With HSE06, we obtain for Sc2InN3 (P-3m1) a calculated band gap of 2.1 eV.
Calculations on ZnSF (C2) with HISS yield a calculated band gap of 4.1 eV.
Calculations on KYS2 (R-3m) (+1% biaxial strain in the (11-20) plane) with HSE06 yield a calculated band gap of 3.3 eV. Experiment gives KYS2 (R-3m) an optical gap of 4.01 eV (at room temperature, from photoluminescence excitation spectra, on an Eu-doped single crystal).
With HSE06, we obtain for SiGe3C4 (Pm) a calculated band gap of 0.0 eV.
With HSE06, we obtain for RbAlSe2 (R-3m) a calculated band gap of 2.7 eV.
Calculations on BaMg2O3 (Immm) with HSE06 yield a calculated band gap of 4.7 eV.
With HISS, we obtain for Na2GaF5 (P4/mmm) a calculated band gap of 8.6 eV.
Calculations on Mg3ZrTi2N6 (C2/m) with HSE06 yield a calculated band gap of 1.5 eV.
With HSE06, we obtain for Hf2MnAu (P4/mmm) a calculated band gap of 0.0 eV.
With HISS, we obtain for TaNb2Pt3 (P4/mmm) a calculated band gap of 0.0 eV.
With HSE06+D3, we obtain for AsAt3 (R-3) (at 3 GPa) a calculated band gap of 1.8 eV.
Calculations on LiAgTa2O6 (R3) with B3LYP yield a calculated band gap of 4.2 eV.